DFT results

## CsNaCa6Ge2As2 (space group P2/m)
r2SCAN results
V/N: 33.5 Å³/atom

## Ba6Sc2Al3IrO15 (space group P-6m2)
r2SCAN results
V/N: 15.7 Å³/atom

## LiCaPrBONTe2 (space group C2)
r²SCAN+rVV10 results
V/N: 21.6 Å³/atom

## CsCuSc2Se4 (space group Cmcm)
r²SCAN+rVV10 results
V/N: 24.4 Å³/atom

## Al2Th4N3 (space group P-3m1)
PBEsol results
V/N: 19.3 Å³/atom

## Sn7GeW8O33 (space group P1)
r²SCAN+U results
V/N: 13.3 Å³/atom

## CuAl3 (space group P4/mmm)
r2SCAN results
V/N: 14.6 Å³/atom

## Ta2VO3(AsO4)3 (space group Cc)
r²SCAN+D4 results
V/N: 12.9 Å³/atom

## YFe11Si (space group Imm2)
r2SCAN results
V/N: 13.2 Å³/atom

## TlBi5B10O24 (space group P-1)
HSE06+D3 results
V/N: 11.5 Å³/atom

## TiSi2O6 (space group C2/c)
r2SCAN results
V/N: 11.6 Å³/atom

## FeIrTa2O8 (space group Cmm2)
r²SCAN+U results
V/N: 11.3 Å³/atom

## LiCuO2 (space group C2/c)
r²SCAN+U results
V/N: 9.1 Å³/atom

## AlB2-type tantalum diboride
r2SCAN results
V/N: 9.1 Å³/atom
experiment: volume = 8.98 Å³/atom (diffraction)

## Hf3AlBiN2 (space group Pmma)
r2SCAN results
V/N: 16.3 Å³/atom

## Zr2ON2 (space group Fddd), no spin
r2SCAN results
V/N: 14.0 Å³/atom

## SrPbW2O8 (space group I-4)
r2SCAN results
V/N: 14.9 Å³/atom

## B3 zinc oxide
HSE06 results
V/N: 11.9 Å³/atom
experiment: ZnO (P63mc): volume = 11.90 Å³/atom (293 K, diffraction)

## Sc7HfW11SbO48 (space group P1)
r2SCAN results
V/N: 18.4 Å³/atom

## Pb7SnTe8 (space group Fm-3m)
r²SCAN+rVV10 results
V/N: 33.9 Å³/atom

## (AsF5)15(COF4) (space group Pm)
rev-vdW-DF2 results
V/N: 15.2 Å³/atom

## cadmium hydroxyfluoride (space group P2_12_12_1)
HSE06+D3 results
V/N: 11.3 Å³/atom

## Y2GeO4 (space group C2/m)
PBEsol results
V/N: 14.5 Å³/atom

## rhodium vanadate (space group C2/m)
r²SCAN+U results
V/N: 12.2 Å³/atom

## Zr3Sn (space group I4/mmm)
r2SCAN results
V/N: 22.6 Å³/atom
experiment: Zr3Sn (Pm-3n): volume = 22.31 Å³/atom (diffraction)

## La2Ga2I (space group P63/mmc)
r²SCAN+rVV10 results
V/N: 27.9 Å³/atom

## SrPdO3 (space group Pbca)
r²SCAN+rVV10 results
V/N: 13.3 Å³/atom

## clausthalite (lead selenide)
vdW-DF3-opt2 results
V/N: 29.1 Å³/atom
experiment: volume = 28.45 Å³/atom (120 K, diffraction)

## Ba6Mg19In4 (space group F-43m)
r2SCAN results
V/N: 29.6 Å³/atom

## La3Bi5O12 (space group P21)
r²SCAN+U results
V/N: 18.4 Å³/atom

## Mg2Hf3Zr2O12 (space group P-1)
r2SCAN results
V/N: 11.6 Å³/atom

## CaGe2O5 (space group C2/c)
r2SCAN results
V/N: 11.0 Å³/atom
experiment: CaGe2O5 (P1): volume = 11.28 Å³/atom (diffraction)